DFT results

Formula	Space group	Theory	d ln M/d ln V	Bulk modulus B [GPa]	observed
tongbaite (Cr3C2)	-	r2SCAN	3.98	238	bulk modulus = 319 GPa (polycrystal, ultrasonic interferometry)
Sc4Mg5Zr	P4/mmm	r2SCAN	0.77	55.5	-